ordered Mg0.8Zn0.2O(010) (space group Immm), t_film = 6.3 Å; LDA; IP: 5.2 eV
LiSrSbS3 (space group P21/c), Ni substituting for Li, 1 in 4; AM05 (remark: doubtful: it includes the strain energy of another functional's geometry); substitutional energy: 2.7 eV
Ba3GaN3 (space group P63/m); LAK; theoretical VBM–CBM gap: 0.7 eV
AlNO4 (space group P21), (100) surface, 11.6 Å film; PBE0@PBE; theoretical min. direct gap: 4.687 eV
In2AlGaP2As2 (space group Fmm2); MS2; atomic volume: 24 Å^3/atom
B2 CuZn(110), t_film = 6.2 Å; PET-OMat-S (machine-learned potential); surface energy per unit area: 1.1 J/m2
ZnTiO2Cl2, Br substituting for Cl (next to 2 Ti) in a sheet, 1 in 8; PBEsol (remark: doubtful); EA: 5.3 eV
TaMo (space group Cmmm), point defect V_Mo^{×}, Ta-rich environment, 32 atoms per supercell; PBE (remark: doubtful: it includes the strain energy of another functional's geometry); E_f: 3.5 eV
CdCl2-type cobalt(II) chloride (space group R-3m), two-dimensional structure, 4-layer slab; PBEsol0; EA: 3.8 eV
Sc2AlN3 (space group P-3m1), point defect Zn_Al, substitution level 1/4; PBE (remark: doubtful: it includes the strain energy of another functional's geometry); substitutional energy: 3.5 eV
ordered ZnS0.5Se0.5(11-20) (space group R3m), t_film = 7.8 Å; HSE06@PBE; theoretical min. direct gap: 3.275 eV
NbSe2 (space group P63/mmc), sheet, 2 layers; r2SCAN+rVV10; workfunction: 5.8 eV [experiment: NbSe2 (P63/mmc): work function 5.9 eV]
PbGe(110) (space group F-43m), t_film = 4.5 Å; PBE; IP: 4.3 eV
ordered In0.5Ga0.5S0.5Se0.5 (space group R3m), two-dimensional structure, 2-layer slab; PBE0@PBE (remark: doubtful); EA: 4.1 eV
MoSSe (space group P63mc), two-dimensional structure, 3-layer slab; HSE06@PBE (remark: doubtful); EA: 5.3 eV
ScTiN2 (space group P3m1); PET-OMAD-S (machine-learned potential); bulk elastic modulus: 232 GPa